Calculated properties

compound	symmetry	measured	theory	V/N [A^3/atom]
LaMnNiC2 (lanthanum manganese nickel carbide)	No. 119	-	r2SCAN	12.4
CsTlSc2Br8 (cesium thallium scandium bromide)	No. 148	-	r2SCAN+rVV10	37.2
Mg-V-Pt compound Mg4VPt5	No. 123	-	r2SCAN	15.3
PuP5 (plutonium phosphide)	No. 11	-	r2SCAN	19.5
SrPdAgIn	R3m	-	r2SCAN	25.2
V-Ru-Ir compound VRu3Ir	No. 11	-	r2SCAN	13.6
Rh3Pt5	Cmmm	-	r2SCAN	14.8
K3Cu2RhF9 (potassium copper rhodium fluoride)	No. 164	-	r2SCAN	13.5
AcCuUS5 (actinium copper uranium sulfide)	No. 15	-	r2SCAN+rVV10	24.2
V-Mo-Al compound VMoAl	No. 156	-	r2SCAN	14.6
Ba5H(BO3)3	No. 20	-	r2SCAN	16.6
Ta2Ni2GeSi	Pmc21	-	r2SCAN	13.6
C13H16N2O5	P-1	-	r2SCAN+rVV10	8.7
Hf-Ni-Al compound Hf4Ni3Al16	No. 123	-	r2SCAN	16.0
Mg-Au-Al compound Mg5Au6Al	No. 71	-	r2SCAN	17.2
Y-In compound YIn	No. 123	YIn (Pm-3m): volume 27.65 Å³/atom (diffraction)	r2SCAN	26.4